Task: estimate the DFT (LDA) result for wurtzite CuCl [P6_3mc] (remark: doubtful: it includes the strain energy of another functional's geometry).
Answer: relative energy vs. the I41/amd polymorph -60.13 meV atom⁻¹

Task: estimate the DFT-PBE result for ordered Sn0.25Si0.75O2 [C2] (under biaxial strain of -3.6% in the (001) plane).
Answer: computed energy gap 3.55 eV

Task: estimate the SevenNet-l3i5 (machine-learned potential) result for Cr2SiO4 [Fddd] (-3% uniaxial strain along [001]).
Answer: cell volume per atom 11.4 A^3/atom
When unstrained Cr2SiO4 (Fddd) is measured, the volume is 10.89 Å³/atom (diffraction).

Q: What does DFT-PBEsol give for BAlNSb [Pmm2]?
A: The cell volume per atom is 14.5 A^3/atom.

Q: What does vdW-DF-C09 give for ordered In0.125Ga0.875P0.625As0.375 [Cm]?
A: The conduction-band effective mass is 0.06 mₑ.

Task: estimate the DFT-PBE result for Ga3As2P [I-4m2].
Answer: bulk elastic modulus 66 GPa

Task: estimate the PET-OMat-S (machine-learned potential) result for Na3TaS4 [I-43m] (remark: without LO-TO splitting).
Answer: top zone-centre optical mode 424 cm-1

Q: What does DFT (LDA) give for MoO2Br2 [Cc] (remark: doubtful)?
A: The hole eff. mass (directional harmonic avg.) is 0.792 mₑ.

Q: What does PW91 give for ordered In0.25Sc0.625Al0.125N [P3m1]?
A: The conduction-band effective mass is 0.32 mₑ.

Q: What does revPBE give for fluorite-type PtGa2?
A: The E_form is -0.58 eV per atom.

Q: What does PBE+D3(BJ) give for AlB3N4 [Imm2] (at 0.5 gigapascals)?
A: The computed smallest direct gap is 2.731 eV.

Q: What does DFT-r2SCAN give for KNiPS4 [P4_2/mnm] (under biaxial strain of +3% in the (001) plane)?
A: The unit-cell parameter a is 8.529 Å, the lattice parameter c is 10.59 Å, the density ρ is 2.215 g/cc, the average nearest-neighbor distance is 2.258 Å, the smallest first-neighbour distance of phosphorus is 2.045 Å and the maximum first-shell bond length around phosphorus is 2.051 Å.

Task: estimate the DFT-PBEsol result for CdPb4Se5 [I-4m2].
Answer: E_form -0.32 eV per atom

Task: estimate the MACE-MPA-0 (machine-learned potential) result for LaBiCuS4 [I4mm] (at 15 gigapascals).
Answer: cell volume per atom 18.4 A^3/atom

Task: estimate the AM05 result for HfGeO4 [I-4m2] (at 6 gigapascals) (remark: without LO-TO splitting).
Answer: top zone-centre optical mode 770 cm-1

Task: estimate the DFT-PBEsol result for CdGa2GeN4 [I-4] (under biaxial strain of -1.5% in the (001) plane).
Answer: conduction-band effective mass 0.13 mₑ

Q: What does DFT-PBEsol give for LaYLu2O6 [P4/mmm] (at 1.5 GPa)?
A: The cell volume per atom is 14.5 A^3/atom.

Task: estimate the rVV10 result for GeCdS2 [P4/mmm].
Answer: cell volume per atom 21.0 A^3/atom

Q: What does DFT-PBEsol give for GeSi2 [I-4m2] (ε_[001] = -1%, uniaxial)?
A: The computed smallest direct gap is 0.385 eV.

Q: What does PBE+U give for SbNi3O6 [R3]?
A: The E_form is -1.42 eV per atom.

Q: What does DFT-PBE give for Na3VO4 [I-42m] (under biaxial strain of +2.4% in the (001) plane) (remark: without LO-TO splitting)?
A: The top zone-centre optical mode is 798 cm-1.

Task: estimate the PET-MAD-S 1.6 (machine-learned potential) result for orthorhombic NiGe (shear strain of +3% between the [100] and [010] directions).
Answer: elastic strain energy 3.989 meV atom⁻¹ and shear stress component 3.220 GPa

Task: estimate the DFT (LDA) result for ScInGa2O6 [R3] (under biaxial strain of -1.5% in the (0001) plane).
Answer: cell volume per atom 10.4 A^3/atom

Task: estimate the GW (G0W0 from PBE) result for ordered Na2S0.5Se0.5 [P4/mmm] (under biaxial strain of -1% in the (001) plane).
Answer: computed smallest direct gap 3.944 eV